Simulation summary

Crystal; Symmetry; Case; Functional; Remark; Result; measured
huebnerite MnWO4 (001); -; 7.5 Å slab; DFT-PBE; -; calculated energy band gap 0.92 eV; -
ordered W0.75Mo0.25 (010); Cmmm, orthorhombic; 8.9 Å slab; DFT (LDA); -; workfunction 5.02 eV; -
cubic SrF2; Fm-3m; (111) surface, 16.6 Å film; DFT-PBEsol; -; calculated minimum vertical band gap 6.582 eV; -
WGeSi; I4mm; -; DFT-PBE; -; "second-order elastic constant C13 93.91 GPa; second-order elastic constant C33 418.5 GPa; second-order elastic constant C44 164.8 GPa"; -
NaLaOSe; R3m, rhombohedral; -; DFT-PBE; doubtful: the cell is unstable against strain in DFT; isotropic Young's modulus in the Voigt–Reuss–Hill (VRH) scheme 57.48 GPa; -
moncheite (PtTe2); -; (11-20) facet, 10.1 Å slab; DFT-PBEsol; -; workfunction 4.86 eV; PtTe2 (1T, P-3m1): work function = 4.65 eV (single crystal, (001) face, ultraviolet photoelectron spectroscopy)
ordered Sn0.125Si0.875C; Pm, monoclinic; H_i (q = 0), 32-atom supercell; GFN1-xTB (tight binding); -; "calculated max. energy gap near EF 1.196 eV; calculated energy gap between occupied and unoccupied states 0.000 eV"; -
MnPtSb; P4_2/mmc, tetragonal; Cu_Mn, 12.5% Cu-doped; DFT (LDA); -; "density of electronic states g(E) within roughly 0.4 eV on either side of the Fermi level 0.508 states/eV per atom; DOS spin polarization near EF -20.99 %; total magnetic moment per cell 30.43 Bohr magnetons; largest on-site spin moment 3.997 Bohr magnetons"; -
V4GaS8; F-43m; (001) surface, 14.4 Å film; DFT-PBEsol; -; workfunction 5.25 eV; -
GeSb2Te4; -; neutral Te vacancy (next to 3 Ge and 3 Sb) in a sheet, 28-atom cell; DFT-PBE; -; "thickness t measured between outermost atomic centres 11.17 Å; average displacement of first-nearest-neighbor atoms away from the defect site -0.054 Å; largest displacement of a host atom 0.329 Å"; -
ordered FeSe0.25Te0.75; Amm2, orthorhombic; 2D form, 1L nanosheet; DFT (LDA); doubtful; workfunction 4.38 eV; -
AgO4I; I-42m, tetragonal; -; r2SCAN+D3(BJ); -; a-axis length 5.183 Å; -
PbSn (11-20); R-3m, rhombohedral; 8.5 Å slab; DFT-PBE; doubtful: it includes the strain energy of another functional's geometry; surface energy 0.34 J m⁻²; -
Cs2GeCS (11-20); P-6m2, hexagonal; 3.6 Å slab; DFT-PBEsol; doubtful: the cells may differ in a second way, such as a distortion that only some of them made, so their differences needn't come from the stated change; surface energy 0.08 J m⁻²; -
Sn2S2SeTe; Cm, monoclinic; -; r2SCAN+D3(BJ); doubtful: it includes the strain energy of another functional's geometry; formation enthalpy -0.36 eV per atom; -
diamond (C); -; -; DFT-PBE; -; incompressibility 437 GPa; bulk modulus = 440 GPa (diamond)
MgZn2O3; P2_1, monoclinic; O_i (q = 0), 24-atom supercell, referenced to the pure elements; DFT-PBE; doubtful: it includes the strain energy of another functional's geometry; formation energy 1.95 eV; -
PdNiGe2 (010); Pmc2_1, orthorhombic; 12.0 Å slab; DFT-r2SCAN; -; workfunction 4.25 eV; -
TiGeSi2N4O2; P1, triclinic; -; DFT-PBE; -; "D_calc 3.243 g/cm³; mean nearest-neighbor separation 1.726 Å; a-axis length 5.122 Å; lattice parameter b 5.458 Å; c-axis lattice parameter 5.462 Å; mean interatomic distance between germanium and its 4 nearest neighbouring atoms 1.828 Å"; -
3R-CuYO2 (11-20); -; 7.0 Å slab; DFT-PBEsol; -; ionisation energy 3.99 eV; -
NiRu3GeSi; Pmn2_1, orthorhombic; -; MACE-MPA-0 (machine-learned potential); -; V/N 13.0 Å³ per atom; -
brookite TiO2 (010); -; 13.8 Å slab; DFT (LDA); -; electron affinity (EA) 5.88 eV; TiO2 (rutile, P42/mnm): electron affinity = 4 eV (single crystal, derived from Au barrier height, assuming effective mass 9 m0, Au Schottky barrier)
VMoN2; P-3m1, trigonal; O_N, 1 in every 18 substituted; DFT-PBEsol; -; energy of substitution -1.14 eV; -
Sr2HfRuO6; I4/m, tetragonal; -; DFT-PBEsol; -; "a-axis length 5.615 Å; c-axis lattice parameter 8.040 Å"; -